Calculated properties

r²SCAN run on rhombohedral Fe2Ir3 (0001) in R-3m, thickness t = 10.6 Å finished: net magnetic moment = 1.6 μB/atom
r²SCAN run on G-phase MnAl12, Zn(Mn) defect, on 1 of 4 sublattice sites finished: lattice constant a = 7.450 Å, mean distance from the doped site to its 12 nearest neighbours = 2.760 Å, change in volume per atom = 1.432 %
r2SCAN+SOC run on A15 V3Ni, Mo(V) defect, on 1 of 24 sublattice sites finished: density of states within about 0.4 eV of the Fermi level = 1.278 states/eV per atom
HSE run on TiPd, slab model of the (100) surface, ~11 Å thick, outermost Pd replaced by Pt finished: computed band gap = 0.0 eV
r²SCAN run on rhombohedral Ta2Nb4Al7 in R-3m finished: density of states within about 0.4 eV of the Fermi level = 0.575 states/eV per atom, energy of mixing from Ta6Al7 and Nb6Al7 in the R-3m structure = 2.361 meV/atom
HSE run on 1T-NbS2 in P-3m1, C(S) defect, C doping level: 12.5% finished: density of states within about 0.4 eV of the Fermi level = 0.276 states/eV per atom
SCAN+rVV10 run on trigonal Pd2In3 (11-20) in P-3m1, thickness t = 9.1 Å finished: work function = 4.5 eV
GGA-PBEsol run on orthorhombic TiMo2TaSi4 in Pmm2, Mo(Ti)^{0} defect, 32 atoms per supercell, pure elements as reference finished: formation energy = 1.0 eV
r²SCAN run on orthorhombic Ca3S5O in Imm2 finished: volume = 23 Å³/atom
GGA-PBEsol run on cubic Ru3Sn7 in Im-3m, Zn(Sn) defect (7-fold site), on 1 of 28 sublattice sites (remark: doubtful) finished: substitution energy = 1.1 eV
r²SCAN run on TiPt5, slab model of the (100) surface, thickness ≈ 10 Å finished: work function = 5.2 eV
r²SCAN run on tetragonal TaNb3Sn8 in P422 finished: formation energy = -0.1 eV/atom
HSE run on TiMoSn in I4/mmm, (110) surface, 8.9 Å film (remark: doubtful: it includes the strain energy of another functional's geometry) finished: surface energy = 1.7 J/m2
GGA-PBEsol run on TiPdSi in Pnma, Nb substituting for Ti, 1 in 8 finished: computed gap between filled and empty levels = 0.000 eV
TASK run on trigonal SrH12O6Cl2 in P321, Te(Cl) defect, on 1 of 4 sublattice sites finished: net spin moment of the cell = 0.996 μB, largest spin moment on one atom = 0.509 μB
r²SCAN run on TaPt5, slab model of the (110) surface, ~14 Å thick ({311} of the parent cubic lattice), outermost Pt replaced by Ni finished: density of states within about 0.2 eV of the Fermi level = 0.750 states/eV per atom
HSE run on monoclinic Ga2AlB2P5 (010) in Cm, thickness t = 5.3 Å finished: mean distance to the nearest neighbour = 2.067 Å, distance between the film's outermost nuclei = 4.117 Å, shortest distance between two atoms = 1.910 Å
GGA-PBEsol run on BaCaSi in Pnma, (100) surface, 16.9 Å film finished: electron affinity = 3.6 eV
OFR2 run on orthorhombic Ba3SiO in Imma, H(O) defect, on 1 of 6 sublattice sites (remark: doubtful: it includes the strain energy of another functional's geometry) finished: substitution energy = 5.1 eV
r2SCAN+rVV10 run on rhombohedral Ca3CoRhO6 in R-3c, Ca(Co)^{0} defect, supercell size: 44 atoms finished: net spin moment of the cell = 12.99 μB, largest spin moment on one atom = 2.886 μB
optPBE-vdW run on trigonal NiAgCu2In2 (11-20) in P3m1, thickness t = 4.4 Å (remark: doubtful: it includes the strain energy of another functional's geometry) finished: surface energy = 0.8 J/m2
r²SCAN run on BaPdSi in P213, (001) surface, 6.6 Å film finished: surface energy = 0.9 J/m2
LAK run on monoclinic K2CdSbH (100) in P21/m, thickness t = 14.1 Å finished: ionization energy = 2.0 eV
HSE run on SnZnO2 in P-1, (001) surface, 4.4 Å film finished: ionization energy = 5.9 eV
GGA-PBEsol run on NbSn2S6, 2D sheet finished: density of states within about 0.4 eV of the Fermi level = 0.283 states/eV per atom
GGA-PBEsol run on monoclinic Y3Cu4Si4 in C2/m, Co(Cu) defect, on 1 of 12 sublattice sites finished: density of states within about 0.4 eV of the Fermi level = 0.343 states/eV per atom, spin polarisation near the Fermi level = -2.00 %
GGA-PBEsol run on tetragonal Mg5Zr4 in I4/mmm finished: density of states within about 0.4 eV of the Fermi level = 0.833 states/eV per atom, shear modulus (Hill average) = 31.43 GPa, Young's modulus (Hill average) = 80.14 GPa, elastic constant C11 = 98.13 GPa, elastic constant C12 = 24.82 GPa, elastic constant C13 = 52.94 GPa
HSE run on Li2ZnSiSe2Te2 in C2 finished: computed band gap = 2.3 eV
HSE run on orthorhombic Cu2SiS3 (100) in Imm2, thickness t = 10.9 Å finished: computed smallest direct gap = 1.751 eV; vs experiment: bulk Cu2SiS3 (Cc): band gap = 2.56 eV (powder)
HSE run on tetragonal CoPt8 (100) in I4/mmm, thickness t = 8.2 Å finished: density of states within about 0.2 eV of the Fermi level = 0.576 states/eV per atom, spin polarisation near the Fermi level = -20.82 %, largest spin moment on one atom = 2.518 μB
PET-OMAD-S (machine-learned potential) run on tetragonal Cd4SSe2Te (100) in I-42m, thickness t = 6.1 Å finished: surface energy = 0.3 J/m2
r²SCAN run on CoSi4 in I4/mmm, Pd substituting for Co, 1 in 5 finished: density of states within about 0.4 eV of the Fermi level = 0.252 states/eV per atom